Crystal & Symmetry & System & Method & Remark & Result & observed \\
\hline
O1 Sr1 Te1 Zn1 & P6_3mc & (11-20) slab, 6.2 Å film & SevenNet-0 (machine-learned potential) & - & specific surface energy 0.4 J m-2 & - \\
ordered InSe0.75S0.25 & P2/m & two-dimensional structure, 1 layer & vdW-DF2 & doubtful & ionization energy 6.4 eV & - \\
Fe5 Si3 & Cmmm & - & r²SCAN & - & volume per atom 10 Å³ per atom & Fe5 Si3 (P63/mcm): volume = 11.58 Å³/atom (diffraction) \\
Hf1 Nb2 O8 Ti1 & Imm2 & (010) slab, 10.1 Å film & MACE-MPA-0 (machine-learned potential) & doubtful: a label or description may not fit the structure that was computed & specific surface energy 0.6 J m-2 & - \\
Al1 Mn1 & Pm-3m & - & HSE12s & - & calculated band gap 0.0 eV & - \\
Pt5NiCu6 & Immm & (001) surface, 17.1 Å film & PBEsol & doubtful: a missing or small moment may come from starting with too little spin, or none & density of states N(E) averaged over approximately EF ± 0.2 eV 1.253 states/eV per atom & - \\
F6 Fr3 Ir1 & Fm-3m & (110) slab, 13.6 Å film & r2SCAN+D3(BJ) & doubtful: the cells may differ in a second way, such as a distortion that only some of them made, so their differences needn't come from the stated change & calculated band gap 2.3 eV & - \\
Al1 Ge1 P1 Sr2 & P2_1/m & (010) slab, 8.5 Å film & HSE06 & - & calculated band gap 0.6 eV & - \\
Sc1 Se2 Y1 & R-3m & Se-site Te, 1 in 14 & OFR2 & doubtful: it includes the strain energy of another functional's geometry & ΔE_sub 1.1 eV & - \\
IrCu2Al9 & P4/mmm & Zn substituting for Al (site 4 of 4), 1 in 36 & r²SCAN & - & density of states N(E) averaged over approximately EF ± 0.4 eV 0.315 states/eV per atom & - \\
Nb5 Se4 & I4/m & Nb-site Gd (12-fold site), 1 in 15 & PBEsol & - & ΔE_sub 0.7 eV & - \\
CaPd2Sn & P63/mmc & Pb substituting for Sn, 1 in 8 & SevenNet-l3i5 (machine-learned potential) & - & ΔE_sub 0.7 eV & - \\